First-principles data

According to GW (G₀W₀@LDA), cubic perovskite SZO has a calculated bandgap energy of 5.25 eV.

At the r2SCAN level, WZr3Si2Ge2 [Pm, no. 6] (cell parameters taken from WTi3Si2Ge2) shows a calculated bandgap energy of 0.00 eV.

According to HSE06@PBE, AlCl3 [C2/m] (-1.2% biaxial strain in the (001) plane) has a calculated bandgap energy of 6.60 eV.

At the r2SCAN level, PbCdSSe [P3m1, no. 156] shows a calculated bandgap energy of 0.82 eV.

At the HSE06@PBE level, CdGe2SiS5 [Cm] shows a calculated bandgap energy of 0.64 eV.

According to HSE06@PBE, In4GaAlN6 [Cm, no. 8] has a calculated bandgap energy of 1.62 eV.

According to HSE06, PbZnS2 [P-6m2, no. 187] has a calculated bandgap energy of 0.71 eV.

At the HSEsol level, MgMnO2 [C2/m, no. 12] shows a calculated bandgap energy of 3.50 eV.

At the LDA level, zinc-blende gallium bismuthide [F-43m, no. 216] (at 2 gigapascals) shows a calculated bandgap energy of 0.00 eV.

According to HSE06@PBE, carbon dioxide [Ima2, no. 46] has a calculated bandgap energy of 9.44 eV.

According to PBE, Si2CGe [P3m1, no. 156] (-2.25% uniaxial deformation along [0001]) has a calculated bandgap energy of 0.00 eV.

In the lab, Mo0.25W0.75S2 (alloy, P63/mmc) shows a band gap of 2.27 eV (1 layer, 300 K, scanning tunnelling spectroscopy). According to PBE+D3(BJ), W3MoS8 [P-6m2] (+0.75% shear strain between [1-100] and [0001]) has a calculated bandgap energy of 0.83 eV.

At the r2SCAN level, SnSi3O8 [P1, no. 1] (cell parameters taken from Si3GeO8) shows a calculated bandgap energy of 4.41 eV.

When SnTiO3 (R-3) is measured, the band gap is 1.82 eV (powder, diffuse reflectance). According to PBEsol, cubic perovskite SnTiO3 has a calculated bandgap energy of 1.02 eV.

According to HSE06@PBE, GeSiO4 [P21, no. 4] (at 3 gigapascals) has a calculated bandgap energy of 6.12 eV.

At the PBE0 level, MgCdZnO3 [P3m1, no. 156] (-1.5% uniaxial deformation along [1-100]) shows a calculated bandgap energy of 3.20 eV.

At the HSEsol level, TiSiO4 [C2] (+4.5% uniaxial strain along [001]) shows a calculated bandgap energy of 5.28 eV.

At the HSE06 level, a freestanding sheet of ZrHf3S8 shows a calculated bandgap energy of 2.06 eV.

According to PBE, Hf2WMo2C5 [R-3m] (-2% biaxial strain in the (0001) plane) has a calculated bandgap energy of 0.00 eV.

According to PBEsol, La4Y2O9 [R3, no. 146] has a calculated bandgap energy of 3.93 eV.

Measurements on unstrained InGaP2 (phase not stated) find a band gap of 1.8 eV. According to HSE06@PBE, InGaP2 [P3m1] (-3% uniaxial strain along [1-100], other dimensions held) has a calculated bandgap energy of 1.32 eV.

According to HSEsol, TiTaO4 [Cmmm] has a calculated bandgap energy of 0.00 eV.

According to PBE, strontium magnesium fluoride [Cmc21, no. 36] has a calculated bandgap energy of 6.70 eV.

At the rSCAN level, WNbCSi [R3m, no. 160] (+3.6% biaxial strain parallel to (0001)) shows a calculated bandgap energy of 0.00 eV.

At the AM05 level, TeSe2 [P43212, no. 96] (under biaxial strain of +2% in the (110) plane, other dimensions fixed) shows a calculated bandgap energy of 0.59 eV.

According to r2SCAN, TiVGe2Si2 [C2] has a calculated bandgap energy of 0.00 eV.

In experiments on unstrained SnO2 (P42/mnm), the band gap is 3.6 eV (bulk). According to GW (G₀W₀@PBE), rutile tin dioxide (+3.6% biaxial strain parallel to (001)) has a calculated bandgap energy of 2.06 eV.

At the PBEsol level, ZrCrSb2 [P-3m1, no. 164] (remark: not the ground state) shows a calculated bandgap energy of 0.00 eV.

As measured, unstrained CsHgSbSe3 (orthorhombic) has a band gap of 1.65 eV. According to WC, CsHgSbSe3 [Cmc21, no. 36] (under biaxial strain of +2% in the (100) plane, other dimensions fixed) has a calculated bandgap energy of 0.94 eV.

According to PBE0@PBE, Mg2ZnO3 [C2/m, no. 12] (-1% biaxial strain parallel to (001)) has a calculated bandgap energy of 5.40 eV.

At the GW (G₀W₀@PBEsol) level, beta-sodium disulfide shows a calculated bandgap energy of 2.81 eV.

According to PBE, beryllium sulfate [F-43m, no. 216] has a calculated bandgap energy of 6.09 eV.